Computed values

Hg3ZnSTe3 in R3m, +2.4% biaxial strain in the (11-20) plane / Stillinger-Weber (force field) / volume 31 Å^3/atom
1T-platinum disulfide in P-3m1 / GFN1-xTB (tight binding) (remark: doubtful: it relaxed to a cell whose proportions differ from the given one's by over 8%) / volume 16 Å^3/atom [lab value: volume 18.26 Å³/atom (diffraction)]
Zr2Ir3Ga2 in R-3m / PBEsol / volume 17 Å^3/atom
Nb5Zn in P-62m / PET-MAD-S 1.6 (machine-learned potential) / volume 18 Å^3/atom